r²SCAN predicts that Co5B2P (I4/mcm, No. 140) has a volume of 9.1 Å³ per atom.
r²SCAN gives europium(II) orthosilicate (Eu2SiO4) (C2/m, No. 12) a volume of 13.8 Å³ per atom. In experiments on Eu2SiO4 (Pnma), the volume is 14.10 Å³/atom (diffraction).
r²SCAN gives Cu2CsH3 (Cmcm, No. 63) a volume of 17.3 Å³ per atom.
r²SCAN gives lanthanum(III) oxide (La2O3) (Pnma, No. 62) a volume of 15.8 Å³ per atom. When La2O3 (Ia-3) is measured, the volume is 18.62 Å³/atom (diffraction).
r²SCAN predicts that VTiO4 (Pmn21, No. 31) has a volume of 10.1 Å³ per atom.
r²SCAN gives Ni2Ta4C3 (P4/mmm, No. 123) a volume of 11.9 Å³ per atom.
r²SCAN predicts that Re2TaB6 (Cmcm, No. 63) has a volume of 9.4 Å³ per atom.
GGA-PBE gives BaNaSb (P-62m, No. 189) a volume of 35.8 Å³ per atom.
r²SCAN gives IrRhMn (P4mm, No. 99) a volume of 13.6 Å³ per atom.
r²SCAN predicts that W6Ta3Na2H11 (Imm2, No. 44) has a volume of 10.4 Å³ per atom.
r2SCAN+rVV10 gives LaRbGeS4 (P21, No. 4) a volume of 27.3 Å³ per atom.
r²SCAN gives Ga2Ni3Se2 (R-3m, No. 166) a volume of 15.3 Å³ per atom.
r²SCAN gives dititanium nitride (Ti2N) (P-3m1, No. 164) a volume of 12.3 Å³ per atom. When Ti2N (I41/amd) is measured, the volume is 12.58 Å³/atom (diffraction).
GGA-PBE predicts that NiCa9 (P-3m1, No. 164) has a volume of 38.6 Å³ per atom.
vdW-DF3-opt2 predicts that PbAu2Pd4Ho (I4/mmm, No. 139) has a volume of 17.6 Å³ per atom.
r²SCAN predicts that hexavanadium tridecaoxide (V6O13) (Cm, No. 8) has a volume of 11.8 Å³ per atom. In experiments on V6O13 (Pc), the volume is 11.52 Å³/atom (95 K, diffraction).
r²SCAN gives KAu3Sn2 (C2/m) a volume of 26.8 Å³ per atom.
r2SCAN+rVV10 gives Mn4F15 (C2, No. 5) a volume of 11.7 Å³ per atom.
r²SCAN predicts that TaCr2O6 (P42/mnm, No. 136) has a volume of 10.3 Å³ per atom.
r²SCAN gives ScKCl2F2 (P4/mmm, No. 123) a volume of 22.6 Å³ per atom.
r²SCAN predicts that Al2Tc (P-1, No. 2) has a volume of 14.2 Å³ per atom.
r²SCAN predicts that barium titanium oxide (BaTiO3) (C2221, No. 20) has a volume of 13.7 Å³ per atom. As measured, BaTiO3 (R3m) has a volume of 12.84 Å³/atom (diffraction).
r²SCAN gives Mn2BaLi2As3 (Cmc21, No. 36) a volume of 22.0 Å³ per atom.
GGA-PBE predicts that Ni2LaO4 (I41/a, No. 88) has a volume of 11.9 Å³ per atom.